Calculated properties

klockmannite copper(II) selenide (P63/mmc), at 2.5 GPa by DFT (PBEsol) => cell volume per atom 18.9 Å³/atom; vs observed: CuSe (P63/mmc) at ambient pressure: volume = 19.31 Å³/atom (diffraction)
Li2TaSbO6 (R3) by MACE-MPA-0 (machine-learned potential) => cell volume per atom 10.8 Å³/atom
beta-copper(I) chloride by SevenNet-l3i5 (machine-learned potential) => cell volume per atom 19.7 Å³/atom; vs observed: volume = 21.25 Å³/atom (diffraction)
HfGeO4 (P4/mmm) by MACE-MPA-0 (machine-learned potential) => cell volume per atom 10.2 Å³/atom; vs observed: HfGeO4 (I41/a): volume = 10.34 Å³/atom (diffraction)